Computed values

## ordered ZnS0.5Te0.5 (R3m), biaxially strained by +0.75% in the (0001) plane
GGA-PBEsol results
cell length a: 4.074 angstrom
c-axis lattice parameter: 19.76 angstrom
D_calc: 5.093 g/cm3
mean nearest-neighbour (NN) spacing: 2.404 angstrom
shortest bond length from S to its first coordination sphere: 2.308 angstrom
largest S–ligand distance in the first coordination shell: 2.435 angstrom

## NiCu2Al (F-43m)
GGA-PBEsol results
cell length a: 5.701 angstrom
D_calc: 7.627 g/cm3
mean nearest-neighbour (NN) spacing: 2.469 angstrom

## ordered Sc0.5Al0.5N (R-3m)
GGA-PBEsol results
cell length a: 3.033 angstrom
c-axis lattice parameter: 14.70 angstrom
D_calc: 4.252 g/cm3
mean nearest-neighbour (NN) spacing: 2.111 angstrom

## Ca2N (R-3m)
GGA-PBEsol results
cell length a: 3.562 angstrom
c-axis lattice parameter: 19.03 angstrom
D_calc: 2.243 g/cm3
mean nearest-neighbour (NN) spacing: 2.405 angstrom
measured: a = 3.624, c = 19.1 Å (powder diffraction)